Computed values

compound  symmetry  case  measured  method  result
ordered Ge0.5Si0.5P  P3m1  -  -  rVV10  lattice constant a 3.623 Å; lattice parameter c 8.343 Å; volumetric mass density 2.849 g/cm^3; average nearest-neighbor distance 2.322 Å; shortest P–neighbor distance in the first coordination shell 2.278 Å; distance from P to its farthest first-shell neighbor 2.422 Å
HfSnS2Se2  Pm  -  -  PBE+D3(BJ)  lattice constant a 5.969 Å; b 3.676 Å; lattice parameter c 6.538 Å; volumetric mass density 6.011 g/cm^3; average nearest-neighbor distance 2.579 Å; conventional unit cell angle β 91.13 °
PbSbO3  Fm-3m  -  -  DFT-PBEsol  lattice constant a 8.357 Å; volumetric mass density 8.580 g/cm^3; average nearest-neighbor distance 2.212 Å
SnBiSbTe4  -  sheet  -  DFT-PBE  lattice constant a 4.411 Å; average nearest-neighbor distance 3.106 Å; vertical distance between the top and bottom atoms 11.23 Å
K6IrCrF12  R-3m  at 8 gigapascals  -  DFT-PBE  lattice constant a 6.043 Å; lattice parameter c 29.41 Å; volumetric mass density 3.785 g/cm^3; average nearest-neighbor distance 2.187 Å; shortest Cr–neighbor distance in the first coordination shell 1.885 Å; distance from Cr to its farthest first-shell neighbor 1.885 Å
Ba2SnTiO6  Amm2  under biaxial strain of +1% in the (001) plane  -  DFT-PBEsol  lattice constant a 8.128 Å; b 5.838 Å; lattice parameter c 5.771 Å; volumetric mass density 6.514 g/cm^3; average nearest-neighbor distance 2.126 Å; shortest Ti–neighbor distance in the first coordination shell 1.852 Å
ordered Ga0.5Al0.5As  Cm  -  -  DFT-PBEsol  lattice constant a 14.91 Å; b 4.015 Å; lattice parameter c 6.939 Å; volumetric mass density 4.452 g/cm^3; average nearest-neighbor distance 2.458 Å; conventional unit cell angle β 117.7 °
FePtCo6  P4/mmm  -  -  DFT-PBEsol  lattice constant a 3.548 Å; lattice parameter c 7.094 Å; volumetric mass density 11.24 g/cm^3; average nearest-neighbor distance 2.477 Å; shortest Co–neighbor distance in the first coordination shell 2.466 Å; distance from Co to its farthest first-shell neighbor 2.551 Å
ordered In0.75Ga0.25Te0.5S0.5  P3m1  under biaxial strain of +1.5% in the (0001) plane  -  r2SCAN+D3(BJ)  lattice constant a 4.095 Å; lattice parameter c 16.71 Å; volumetric mass density 5.021 g/cm^3; average nearest-neighbor distance 2.650 Å; shortest In–neighbor distance in the first coordination shell 2.581 Å; distance from In to its farthest first-shell neighbor 2.793 Å
chalcopyrite AgGaS2  I-42d  -  a = 5.758, c = 10.306 Å (chalcopyrite), density 4.72 g/cm³ (chalcopyrite, X-ray)  DFT-PBEsol  lattice constant a 5.652 Å; lattice parameter c 10.50 Å; volumetric mass density 4.788 g/cm^3; average nearest-neighbor distance 2.342 Å; shortest Ag–neighbor distance in the first coordination shell 2.501 Å; distance from Ag to its farthest first-shell neighbor 2.501 Å
Ag2Ga  P-62m  -  -  DFT-PBE  lattice constant a 7.805 Å; lattice parameter c 2.948 Å; volumetric mass density 9.142 g/cm^3; average nearest-neighbor distance 2.762 Å; shortest Ga–neighbor distance in the first coordination shell 2.719 Å; distance from Ga to its farthest first-shell neighbor 2.948 Å
MoTe2 (molybdenum ditelluride)  P2_1/m  under biaxial strain of +3% in the (001) plane  MoTe2 (P21/m): a = 6.313, b = 3.471, c = 13.805 Å (powder XRD, on the paper's own axes); unstrained MoTe2 (β, monoclinic, P21/m): density 7.67 g/cm³  PBE+D3(BJ)  lattice constant a 6.525 Å; b 3.574 Å; lattice parameter c 12.92 Å; volumetric mass density 7.758 g/cm^3; average nearest-neighbor distance 2.735 Å; shortest Te–neighbor distance in the first coordination shell 2.697 Å